[DFT (PBEsol)] trigonal Al3B3As4Sb2 in P3m1, +0.75% (0001) biaxial strain (remark: doubtful: the k-mesh, or the interpolation on it, may be too coarse): volume = 19.8 Å³/atom
[DFT (LDA)] orthorhombic SnSi3 in Imm2: volume = 22.5 Å³/atom
[DFT (r2SCAN)] rhombohedral BaPdZn2 in R-3m: volume = 24.1 Å³/atom
[DFT (LDA)] monoclinic As4SOSe4 in Cm: volume = 20.7 Å³/atom
[DFT (LDA)] tetragonal MgCdZn2 in I-4m2: volume = 16.5 Å³/atom
[EAM (force field)] tetragonal Ti3Cu4 in I4/mmm (remark: doubtful: it relaxed to a cell whose proportions differ from the given one's by over 8%): volume = 14.4 Å³/atom [measured: volume = 13.86 Å³/atom (diffraction)]
[optB88-vdW] tetragonal Ir3InAl2 in P4/mmm: volume = 15.0 Å³/atom
[PET-OMat-S (machine-learned potential)] tetragonal CoCu8 in I4/mmm: volume = 11.7 Å³/atom
[GFN1-xTB (tight binding)] Ga3AlN4 in R3m, +1.6% uniaxial strain along [11-20]: volume = 12.9 Å³/atom
[r2SCAN+rVV10] trigonal TiW2CN2 in P3m1: volume = 10.1 Å³/atom
[SevenNet-0 (machine-learned potential)] orthorhombic Mg3ZnSe4 in Cmmm: volume = 20.6 Å³/atom
[LAK] hexagonal Sc3AuGa3Si2 in P-62m: volume = 17.8 Å³/atom
[DFT (r2SCAN)] tetragonal Li2InAlSe4 in I-42m: volume = 24.4 Å³/atom
[optB88-vdW] HfZrRu2Sb2 in P-4m2: volume = 21.4 Å³/atom
[CHGNet 0.3.0 (machine-learned potential)] FePtO3 in R-3 (remark: not the ground state): volume = 11.3 Å³/atom
[DFT (PBEsol)] W3Ru in Immm: volume = 15.2 Å³/atom
[MACE-MPA-0 (machine-learned potential)] Zn6S2TeSe3 in P1, -1.5% uniaxial strain along [001]: volume = 23.2 Å³/atom
[r2SCAN+D4] Cs3TeO4F in P-43m, +3% biaxial strain in the (111) plane: volume = 26.8 Å³/atom
[PET-OMat-S (machine-learned potential)] anatase-type ZrO2, at a pressure of 8 GPa: volume = 14.0 Å³/atom [measured: ZrO2 (P21/c) at ambient pressure: volume = 11.74 Å³/atom (diffraction)]
[DFT (LDA)] tetragonal Mg2InBi in P4/mmm: volume = 24.0 Å³/atom
[SevenNet-0 (machine-learned potential)] hexagonal YPt6B2 in P6/mmm: volume = 16.9 Å³/atom
[DFT (r2SCAN)] monoclinic Sc2AlN3 in C2/m: volume = 10.4 Å³/atom
[DFT (PBEsol)] cubic Na2PdH6 in Fm-3m: volume = 10.5 Å³/atom
[SevenNet-l3i5 (machine-learned potential)] cubic Ba2TlNbO6 in Fm-3m: volume = 15.7 Å³/atom
[AM05] tetragonal Nb2MoZn in P4/mmm: volume = 16.1 Å³/atom
[WC] rhombohedral TiSiC2 in R3m, at a pressure of 1.5 GPa: volume = 11.7 Å³/atom
[DFT (PBEsol)] trigonal MgCdZn2O4 in P3m1: volume = 12.8 Å³/atom
[PBE0+SOC] tetragonal MgIn2SnAs4 in I-42m, at a pressure of 0.5 GPa: volume = 27.7 Å³/atom
[DFT (r2SCAN)] monoclinic PbGe in C2/m, at a pressure of 2 GPa: volume = 30.4 Å³/atom
[MS0] orthorhombic Pt2CdZn in Pmmm: volume = 15.3 Å³/atom [measured: Pt2CdZn (P4/mmm): volume = 15.22 Å³/atom (diffraction)]
[PET-OMat-S (machine-learned potential)] hexagonal Ni2P in P-62m: volume = 11.1 Å³/atom [measured: volume = 11.17 Å³/atom (diffraction)]
[hybrid DFT (HSE06)] rhombohedral Ti2W3 in R-3m: volume = 15.9 Å³/atom